Calculated properties

According to DD-RSH-CAM, Cs2Na2TiTe4 (C222) has a computed band gap of 3.01 eV. At the r2SCAN level, Hg$_{6}$SSe$_{4}$Te (P3m1) (constrained to the Cd$_{6}$SSe$_{4}$Te lattice) shows a computed band gap of 0.00 eV. According to QSGW, MgSc$_{2}$HfO$_{6}$ (R$\bar{3}$) has a computed band gap of 8.19 eV. According to optB88-vdW, Ti$_{5}$Cr (P$\bar{1}$) has a computed band gap of 0.00 eV. At the r²SCAN+SOC level, Y$_{6}$Cu$_{2}$AlIn$_{3}$ (I4mm) shows a computed band gap of 0.00 eV. According to SCAN+rVV10, Mo$_{2}$VC (P6$_{3}$/mmc) (constrained to the Ti$_{2}$VC lattice) has a computed band gap of 0.00 eV. At the r²SCAN+D4 level, ferruccite (sodium fluoroborate) (at 3 GPa) shows a computed band gap of 9.54 eV. At the r²SCAN0 level, LiZn$_{2}$GaS$_{4}$ (I$\bar{4}$2m) (at 5 GPa) shows a computed band gap of 5.14 eV. At the MS1 level, MnBeZn$_{2}$O$_{4}$ (I$\bar{4}$2m) (-2.4% [110] uniaxial strain) shows a computed band gap of 0.44 eV. When unstrained GaTaO4 (P2/c) is measured, the band gap is 4.61 eV (powder, diffuse reflectance). According to LDA, GaTaO4 (Cmmm) (+3% uniaxial strain along [100]) has a computed band gap of 1.56 eV. At the DD-RSH-CAM level, Rb$_{2}$HfClBr$_{5}$ (I4mm) shows a computed band gap of 5.99 eV. At the HSE06 level, TiVRu2N2 (Imm2) shows a computed band gap of 0.00 eV.